DFT results

FeGa₂Te₄ in P4̄2m by DFT (r2SCAN) (remark: not the ground state) → magnetic moment 0.57 μB/atom
CdFeO₂ in Pmmm by LDA+U → magnetic moment 0.00 μB/atom
cubic perovskite strontium ferrate(IV) in Pm3̄m, spins ferromagnetic by hybrid DFT (HSE06) → magnetic moment 0.80 μB/atom; vs experiment: SrFeO3 (Pm-3m): saturation moment per atom = 0.7 μB (in a saturating field, 4 K, pulsed-field magnetization along [111])
full-Heusler ZrCo₂Sn by vdW-DF-C09 (remark: doubtful: the smearing may have much effect on the result) → magnetic moment 0.44 μB/atom; vs experiment: saturation moment per atom = 0.41 μB
L12 Fe₃Pd in Pm3̄m by DFT-PBE → magnetic moment 2.12 μB/atom
CoAu in R3̄m, on the lattice of AgAu by DFT-PBE → magnetic moment 0.95 μB/atom
Rb2DyCuCl6 in Fm-3m by DFT (r2SCAN) → magnetic moment 0.50 μB/atom
iron palladium in Pm3̄m by WC (remark: not the ground state) → magnetic moment 1.71 μB/atom; vs experiment: Fe0.5Pd0.5 (alloy, Fm-3m): saturation moment per atom = 1.604 μB